Within HSE06@PBE, AlGaBAs$_{3}$ (P3m1) is found to have a computed smallest direct gap of 0.999 eV. In experiments on GaN (F-43m), the band gap is 3.27 eV (zincblende, direct). Within LAK, zinc-blende GaN (F-43m) is found to have a computed smallest direct gap of 2.340 eV. Within PBE0@PBE, Hf$_{3}$S$_{4}$Se$_{2}$ (C2/m) is found to have a computed smallest direct gap of 2.351 eV. HfTiO$_{4}$ (hafnium titanate) (I4$_{1}$md) was studied in DFT-HSE06, where its computed smallest direct gap equals 4.160 eV. Experimentally, bulk NaBr (NaCl structure, Fm-3m) has a band gap of 7.5 eV (approximate value). Within DFT-r2SCAN, rock salt sodium bromide(110) surface (Fm-3m) (8.4 Å thin film) is found to have a computed smallest direct gap of 4.501 eV. Measurements on In2O3 (cubic bixbyite, Ia-3) find a band gap of 2.7 eV (single crystal, photoemission). Rh2O3(II)-type indium sesquioxide was studied in DFT-PBEsol, where its computed smallest direct gap equals 0.920 eV. Within HSE06@PBE, wurtzite SiGe(11-20) surface (P6$_{3}$mc) (5.9-Å-thick slab passivated with hydrogen) is found to have a computed smallest direct gap of 3.235 eV. Within DFT-r2SCAN, SnHfO$_{4}$(100) surface (Cmmm) (13.4 Å thin film) is found to have a computed smallest direct gap of 2.146 eV. Ca$_{4}$PAsI$_{2}$(010) surface (C2/m) (8.7 Å thin film) was studied in HSE06@PBE, where its computed smallest direct gap equals 2.062 eV. Experimentally, bulk Si (BC8, Ia-3) has a band gap of 0.03 eV (direct). The (110) face of Si (elemental silicon) (Ia-3) (9.3-Å-thick slab passivated with hydrogen) was studied in rSCAN, where its computed smallest direct gap equals 0.762 eV. Experiment gives bulk Zn2GeO4 (willemite, R-3) a band gap of 4.6 eV. Within HSE06@PBE, the (110) face of Zn$_{2}$GeO$_{4}$ (zinc orthogermanate) (I-42d) (10.1 Å thin film) is found to have a computed smallest direct gap of 3.506 eV. Bi$_{2}$Sb$_{4}$Se$_{3}$Te$_{6}$ (C2/m) was studied in r2SCAN+D4 (remark: doubtful: the gap is so narrow that the bands may be crossed or inverted), where its computed smallest direct gap equals 0.078 eV. Within HSE06@PBE, AlGa$_{5}$N$_{6}$(10-10) surface (P31m) (14.3 Å thin film) is found to have a computed smallest direct gap of 3.347 eV. Within DFT-PBEsol, the (100) surface of Ba2PbAs2 (Cmc21) (6.7 Å film) is found to have a computed smallest direct gap of 0.450 eV. Within HSE06@PBE, CdCaF$_{4}$(100) surface (C2/m) (6.2 Å thin film) is found to have a computed smallest direct gap of 6.524 eV. Within DFT-HSE06, a freestanding sheet of Hf$_{2}$CuLiSe$_{5}$ (Cmcm) (N = 2 layers) is found to have a computed smallest direct gap of 1.087 eV. Experiment gives bulk Sb2SeTe2 (alloy, R-3m) a band gap of 0.38 eV (4.2 K, infrared transmission). Sb$_{2}$SeTe$_{2}$(010) surface (C2/m) (8.4 Å thin film) was studied in DFT-HSE06, where its computed smallest direct gap equals 0.937 eV. In the lab, GeS (Pnma) shows a smallest direct gap of 1.59 eV (single crystal, 295 K, photoreflectance). orthorhombic germanium(II) sulfide was studied in HSE06@PBE, where its computed smallest direct gap equals 1.772 eV. As measured, SnO2 (P42/mnm) has a band gap of 3.5 eV (approximate). SnO2 (P3221) was studied in DFT (LDA), where its computed smallest direct gap equals 2.058 eV. In experiments on bulk InGaO3 (β-Ga2O3 type, C2/m), the band gap is 3.3 eV (approximate). Within HSE06@PBE, the (0001) surface of InGaO3 (R-3) (18.8 Å film) is found to have a computed smallest direct gap of 3.266 eV. Within rev-vdW-DF2, Sn$_{2}$SSe (P2$_{1}$/m) is found to have a computed smallest direct gap of 0.862 eV. When LaLuO3 (Pnma) is measured, the optical gap is 5.6 eV (at an unstated temperature, on a single crystal). The (11-20) face of LaLuO$_{3}$ (lanthanum lutetium oxide) (P3m1) (7.5 Å thin film) was studied in HSE06@PBE, where its computed smallest direct gap equals 4.647 eV. Measurements on bulk C (diamond, Fd-3m) find a smallest direct gap of 7.02 eV (single crystal, 295 K, reflectance). Within HSE06@PBE, the (110) face of cubic diamond (carbon) (7.5-Å-thick slab passivated with hydrogen) is found to have a computed smallest direct gap of 2.942 eV. Within DFT-PBEsol, alpha-germanium monotelluride (R3m) is found to have a computed smallest direct gap of 0.726 eV. When bulk SiO2 (P42/mnm) is measured, the optical gap is 8.75 eV (single crystal, 290 K, optical absorption threshold). Within DFT-PBE, the (110) face of SiO$_{2}$ (silicon dioxide) (C222$_{1}$) (8.8 Å thin film) is found to have a computed smallest direct gap of 2.643 eV. InRbS$_{2}$(110) surface (I-42d) (10.4 Å thin film) was studied in HSE06@PBE, where its computed smallest direct gap equals 3.121 eV. NbTaAsP(010) surface (Imm2) (3.4 Å thin film) was studied in DFT-PBE (remark: doubtful: the gap is so narrow that the bands may be crossed or inverted), where its computed smallest direct gap equals 0.099 eV. Experimentally, CsH (Fm-3m) has a band gap of 4.4 eV (at zero pressure). The (110) surface of CsCl-type CsH (Pm-3m) (21.8 Å film) was studied in PBE+D3(BJ), where its computed smallest direct gap equals 2.622 eV. Within DFT-PBEsol, the (11-20) surface of potassium zinc arsenide (K<sub>4</sub>ZnAs<sub>2</sub>) (R-3m, no. 166) (slab thickness = 11.4 Å) is found to have a computed smallest direct gap of 0.553 eV. WSeTe (Pm) was studied in DFT (LDA), where its computed smallest direct gap equals 0.932 eV. Within PBE0, VCa$_{2}$N$_{3}$(001) surface (C2/c) (11.5 Å thin film) is found to have a computed smallest direct gap of 3.452 eV. As measured, bulk TiO2 (anatase, I41/amd) has a smallest direct gap of 3.5 eV. The (001) face of TiO$_{2}$ (titania) (Pnma) (18.0 Å thin film) was studied in DFT-PBE, where its computed smallest direct gap equals 2.757 eV.